Within rVV10, TiSeTe (P3m1) (remark: doubtful: it includes the strain energy of another functional's geometry) is found to have an energy of formation of -0.84 eV/atom. ordered Sn0.5Ge0.5 (Pm) (strained +1.12% in shear between [010] and [001]) was studied in DFT-PBEsol, where its density of states within about 0.4 eV of the Fermi level equals 0.086 states/eV per atom, its energy relative to the unstrained cell equals 0.284 meV/atom and its shear stress equals 0.317 GPa. GeSn5N8 (F-43m) (-3% uniaxial strain along [001]) was studied in DFT-PBEsol, where its calculated smallest direct gap equals 0.436 eV. Zr2AgC (P6_3/mmc) was studied in PET-OMat-S (machine-learned potential), where its shear modulus (Hill average) equals 44.77 GPa, its Young's modulus (Hill average) equals 118.2 GPa, its elastic constant C11 equals 196.8 GPa, its elastic constant C12 equals 75.99 GPa, its elastic constant C13 equals 71.24 GPa and its elastic constant C33 equals 162.9 GPa. Within PET-OMat-S (machine-learned potential), Fe3Co3Ni2 (Pmmm) (at 4 GPa) is found to have a volume of 10.9 Å³/atom. CuH2AsO4 (Pna21) (-1.5% uniaxial strain along [010], other dimensions held) was studied in PET-OMAD-S (machine-learned potential), where its energy relative to the unstrained cell equals 0.572 meV/atom and its uniaxial stress, positive in tension equals -0.963 GPa. Within DFT (r2SCAN), ZrN (P63/mmc) (+3% biaxial strain in the (0001) plane, other dimensions held) (remark: doubtful) is found to have a mean Fermi velocity of 4.471 10⁵ m/s. Within DFT-PBE, NbTi3O8 (C222) (-0.5% (001) biaxial strain) is found to have a longest distance from O to its first shell of neighbours of 2.019 Å and a strain normal to the (001) plane of 0.557 %. Cu was studied in DFT-PBEsol, where its volume equals 11.3 Å³/atom. Experiment gives it a volume of 11.81 Å³/atom (diffraction). Within WC, SrCu2B2O6 (I4/mcm) (remark: not the ground state) is found to have a volume of 12.2 Å³/atom. Measurements on SrCu2B2O6 (I4/mcm) find a volume of 12.25 Å³/atom (diffraction). In3AlP2N2 (Imm2) was studied in hybrid DFT (HSE06) (remark: doubtful: the step to a band edge, which was taken from another method's bands, may not hold here), where its calculated band gap equals 0.00 eV. Within PET-OMat-S (machine-learned potential), Cr3CN2 (Immm) is found to have a lowest optical phonon at the zone centre (negative if imaginary) of 41.47 cm⁻¹. zincblende AlP was studied in GFN1-xTB (tight binding), where its shear modulus (Hill average) equals 38.00 GPa, its Young's modulus (Hill average) equals 96.53 GPa, its elastic constant C11 equals 103.2 GPa, its elastic constant C12 equals 53.34 GPa, its elastic constant C44 equals 50.42 GPa and its Poisson's ratio (Hill average) equals 0.270. cuprite Cu2O (+3% axial strain along [111] at fixed cross-section) was studied in DFT-PBE, where its lowest optical phonon at the zone centre (negative if imaginary) equals 28.01 cm⁻¹. Within MACE-MPA-0 (machine-learned potential), HfSiO4 (P2_1) (-2% (001) biaxial strain) is found to have an energy relative to the unstrained cell of 0.505 meV/atom and a mean in-plane stress, positive in tension of -0.359 GPa. rocksalt BaS was studied in MACE-MPA-0 (machine-learned potential), where its volume equals 33.8 Å³/atom. Experiment gives it a volume of 32.58 Å³/atom (diffraction).